Calculated properties

Calculations on Zn12ScZrTi4O7N11 (space group Pm, no. 6) with HSE06 yield an average volume per atom of 12 Å3/atom.

Measurements on YS (Fm-3m) find a volume of 20.65 Å³/atom (diffraction). With r²SCAN, we obtain for rock-salt YS (space group Fm-3m) an average volume per atom of 21 Å3/atom.